DFT results

| Compound | Space group | Case | Theory | Remark | Result | experiment |
|---|---|---|---|---|---|---|
| cubic Ba2YTaO6 | - | - | PET-OMAD-S (machine-learned potential) | - | volume 14.9 Å³ per atom | - |
| wurtzite AlN | P63mc | +3% uniaxial strain along [11-20] | GGA-PBEsol | - | electron effective mass 0.29 electron masses | - |
| anatase-type SnO2 | I4_1/amd | biaxially strained by +2.4% in the (001) plane | revPBE+D3(BJ) | without LO-TO splitting | highest zone-center phonon 656 cm⁻¹ | unstrained SnO2 (rutile, P42/mnm): highest zone-centre phonon 777 cm⁻¹ (single crystal, B2g mode) |
| Sn2SeTe | Pmn2_1 | using the Ge2SeTe cell parameters | r2SCAN+rVV10 | - | mean distance to the nearest neighbour 2.805 Å; mean distance from the Sn site to its 3 nearest neighbours 2.825 Å | - |
| alpha-Ga | - | biaxially strained by -1.5% in the (001) plane | GGA-PBEsol | - | volume 19.0 Å³ per atom | unstrained Ga (Cmce): volume 19.59 Å³/atom (diffraction) |
| B2 RhFe | Pm-3m | - | RPBE | - | magnetic moment 2.14 μB per atom | saturation moment per atom 1.85 μB (CsCl-type, polycrystal, 52.0 at.% Rh; high-temperature ferromagnetic phase, extrapolated to 0 K, magnetization) |
| InAlP2 | P-4m2 | -1% uniaxial strain along [001] | PBE0@PBE | - | calculated smallest direct gap 3.123 eV | In0.5Al0.5P (zincblende random alloy, F-43m): smallest direct gap 2.6 eV (film, low-temperature optical absorption) |
| PbSrTi2O6 | P4mm | uniaxial strain ε = +1.5% along [110] | GGA-PBEsol | - | lattice constant a 3.922 Å; lattice constant c 7.851 Å; density 6.689 g/cm³; mean distance to the nearest neighbour 2.066 Å; shortest distance from O to its first shell of neighbours 1.847 Å; longest distance from O to its first shell of neighbours 2.072 Å | - |
| NiSi | Pmmn | -2.25% axial strain along [100] at fixed cross-section | LDA (VWN) | - | density of states within about 0.2 eV of the Fermi level 0.266 states/eV per atom; mean Fermi velocity 5.925 10⁵ m/s | - |
| Sb2CS | R3m | - | DFT-LDA | - | calculated band gap 0.00 eV | - |
| NiAg | P-6m2 | - | PET-OMat-S (machine-learned potential) | - | formation energy 0.28 eV per atom | - |
| In2S3 | R-3m | - | DFT-LDA | - | volume 21.2 Å³ per atom | In2S3 (R-3c): volume 21.83 Å³/atom (diffraction) |
| ScAl2GaO6 | R3 | under +1.12% shear between [1-100] and [0001] | r²SCAN | doubtful | hole mass (harmonic mean over directions) 4.207 m_e | - |
| AlNbO4 | P-4m2 | at 5 GPa | HSE06@PBE | - | calculated smallest direct gap 4.371 eV | - |
| cubic RbPbI3 | Pm-3m | - | GGA-PBEsol | - | hole mass (harmonic mean over directions) 0.107 m_e; shear modulus (Hill average) 7.00 GPa; Young's modulus (Hill average) 18.51 GPa; elastic constant C11 43.55 GPa; elastic constant C12 4.24 GPa | - |
| LiCuO2 | C2/m | at 2.5 GPa | PET-OMAD-S+D3(BJ) (machine-learned potential) | - | lowest optical phonon at the zone centre (negative if imaginary) 191.6 cm⁻¹ | - |
| LaCu2Ge2 | I4/mmm | - | SCAN | - | density of states within about 0.2 eV of the Fermi level 0.263 states/eV per atom | - |
| V2BiO6 | P4_2/mnm | - | PBE+U | - | largest spin moment on one atom 0.930 μB | - |
| BeZn2 | Amm2 | - | GGA-PBE | - | density of states within about 0.2 eV of the Fermi level 0.197 states/eV per atom | - |
| Au3Cu3Sn2 | Amm2 | - | PET-OMAD-S (machine-learned potential) | - | volume 16.6 Å³ per atom | - |
| Ge3Si3N8 | R3 | - | GGA-PBE | - | lowest optical phonon at the zone centre (negative if imaginary) 172.1 cm⁻¹ | - |
| TiSi5C6 | P3m1 | - | GFN1-xTB (tight binding) | - | calculated band gap 0.54 eV | - |
| ScH2F | P4/mmm | - | GGA-PBE | - | volume 15.4 Å³ per atom | - |
| NiNbO4 | P2/c | - | CHGNet 0.3.0 (machine-learned potential) | - | bulk modulus 79 GPa | - |
| Au3In2Bi | C2/m | - | GGA-PBEsol | - | mean distance from the Bi site to its 8 nearest neighbours 2.980 Å | - |
| pseudobrookite-type MgTi2O5 | - | (001) in-plane biaxial strain of +3%, no out-of-plane cell relaxation | GFN1-xTB (tight binding) | - | energy relative to the unstrained cell 16.30 meV/atom; mean in-plane stress, positive in tension 8.114 GPa | - |
| Mg3S2Se | P-3m1 | biaxially strained by -1% in the (11-20) plane | DFT-LDA | without LO-TO splitting | highest zone-center phonon 378 cm⁻¹ | - |
| TiSn2S3Se3 | P3m1 | biaxially strained by -0.75% in the (0001) plane | HSE | - | calculated band gap 0.83 eV | - |
| YScAlN3 | P3m1 | - | GGA-PBEsol | - | bulk modulus 203 GPa | - |
| 4H-Ag | - | input structure in space group P63/mmc | WC | - | density of states within about 0.2 eV of the Fermi level 0.268 states/eV per atom | - |
| CsSrBr3 | P1 | - | GGA-PBE | doubtful | hole mass (harmonic mean over directions) 1.761 m_e | - |
| willemite-II Si3N4 | I-43d | +2.4% biaxial strain in the (111) plane, other dimensions held | GGA-PBEsol | - | mean distance to the nearest neighbour 1.769 Å; shortest distance from N to its first shell of neighbours 1.766 Å; longest distance from N to its first shell of neighbours 1.783 Å | - |